{"formula": "trigonal Sc₄Se₃SCl₄", "sg": "P3m1, trigonal", "xc": "r2SCAN+D4", "cell volume per atom [Å^3/atom]": 24.7}
{"formula": "orthorhombic NbO₅As", "sg": "Pnma, orthorhombic", "xc": "DFT-r2SCAN", "cell volume per atom [Å^3/atom]": 15.8}
{"formula": "rhombohedral Pr₃SbSe₃", "sg": "R3c, rhombohedral", "xc": "r2SCAN+rVV10", "cell volume per atom [Å^3/atom]": 27.1}
{"formula": "rhombohedral TiHfCa₂O₆", "sg": "R3, rhombohedral", "xc": "DFT-r2SCAN", "cell volume per atom [Å^3/atom]": 12.8}
{"formula": "Co3Zn2", "sg": "P41212", "xc": "DFT-r2SCAN", "cell volume per atom [Å^3/atom]": 12.0}
{"formula": "tetragonal AlRh₂Ge", "sg": "P4/mmm, tetragonal", "xc": "DFT-r2SCAN", "cell volume per atom [Å^3/atom]": 13.7}
{"formula": "triclinic FeSi₂₂O₄₈P", "sg": "P1, triclinic", "xc": "DFT-r2SCAN", "cell volume per atom [Å^3/atom]": 12.7}
{"formula": "hexagonal tantala", "sg": "P6/mmm, hexagonal", "experiment": "Ta2O5 (Pmmm): volume = 12.73 Å³/atom (diffraction)", "xc": "DFT-r2SCAN", "cell volume per atom [Å^3/atom]": 20.7}
{"formula": "NdTmO2Te", "sg": "I4mm", "xc": "DFT-r2SCAN", "cell volume per atom [Å^3/atom]": 19.7}
{"formula": "tetragonal Pb₂GaTa₄", "sg": "I4/mmm, tetragonal", "xc": "DFT-r2SCAN", "cell volume per atom [Å^3/atom]": 21.6}
{"formula": "rhombohedral AlSc₃O₆", "sg": "R3, rhombohedral", "xc": "DFT-HSE06", "cell volume per atom [Å^3/atom]": 10.8}
{"formula": "monoclinic Mo₂HfO₆", "sg": "P2₁/c, monoclinic", "xc": "r2SCAN+U", "cell volume per atom [Å^3/atom]": 12.0}
{"formula": "trigonal InSi₂₄Sb₈", "sg": "P-3m1, trigonal", "xc": "DFT-r2SCAN", "cell volume per atom [Å^3/atom]": 25.6}
{"formula": "VSiSe3", "sg": "R-3", "xc": "r2SCAN+rVV10", "cell volume per atom [Å^3/atom]": 22.1}
{"formula": "monoclinic BiPbKTeO₆", "sg": "P2₁, monoclinic", "xc": "DFT-r2SCAN", "cell volume per atom [Å^3/atom]": 15.0}
{"formula": "hexagonal TaTi₂NaN₄", "sg": "P6₃/mmc, hexagonal", "case": "without spin polarization", "xc": "DFT-r2SCAN", "cell volume per atom [Å^3/atom]": 10.7}
{"formula": "tetragonal BiPt₃Mg₂", "sg": "P4/nmm, tetragonal", "xc": "DFT-r2SCAN", "cell volume per atom [Å^3/atom]": 18.8}
{"formula": "trigonal Ta₃₂BeSr₇O₈₈", "sg": "P3, trigonal", "xc": "DFT-r2SCAN", "cell volume per atom [Å^3/atom]": 13.1}
{"formula": "Ag3Mg2AsO6", "sg": "C2/m", "xc": "DFT-r2SCAN", "cell volume per atom [Å^3/atom]": 12.0}
{"formula": "tetragonal Ga₂IrRh", "sg": "P4/mmm, tetragonal", "xc": "DFT-r2SCAN", "cell volume per atom [Å^3/atom]": 13.7}
{"formula": "orthorhombic Pd₄LaBaRa₂", "sg": "Pmm2, orthorhombic", "xc": "DFT-r2SCAN", "cell volume per atom [Å^3/atom]": 31.0}
{"formula": "monoclinic silver sulfide bromide", "sg": "C2, monoclinic", "case": "without spin polarization", "xc": "r2SCANh", "cell volume per atom [Å^3/atom]": 22.1}
{"formula": "MoFe9Sb3", "sg": "Ama2", "xc": "DFT-r2SCAN", "cell volume per atom [Å^3/atom]": 16.4}
{"formula": "K2B3C2N", "sg": "C2", "xc": "r2SCAN+rVV10", "cell volume per atom [Å^3/atom]": 21.6}
{"formula": "triclinic Ti₄Bi₆O₁₇", "sg": "P1, triclinic", "xc": "DFT-r2SCAN", "cell volume per atom [Å^3/atom]": 13.5}
{"formula": "β-strontium orthosilicate", "sg": "P2₁/c, monoclinic", "xc": "DFT-r2SCAN", "cell volume per atom [Å^3/atom]": 14.0}
{"formula": "Nb2Se3", "sg": "P63/mmc", "experiment": "Nb2Se3 (P21/m): volume = 20.02 Å³/atom (diffraction)", "xc": "r2SCAN+rVV10", "cell volume per atom [Å^3/atom]": 20.2}
{"formula": "rhombohedral InAu₅", "sg": "R32, rhombohedral", "xc": "r2SCAN+rVV10", "cell volume per atom [Å^3/atom]": 17.8}
{"formula": "Ti2V2GaAlC2", "sg": "P-6m2", "xc": "DFT-r2SCAN", "cell volume per atom [Å^3/atom]": 12.6}
{"formula": "tetragonal AgBa₈Na₇Te₈F₈", "sg": "P-42m, tetragonal", "xc": "r2SCAN+rVV10", "cell volume per atom [Å^3/atom]": 26.7}
{"formula": "Ta49Ni11Si12", "sg": "P422", "xc": "DFT-r2SCAN", "cell volume per atom [Å^3/atom]": 15.9}
{"formula": "monoclinic NiFeB", "sg": "C2, monoclinic", "xc": "DFT-r2SCAN", "cell volume per atom [Å^3/atom]": 8.9}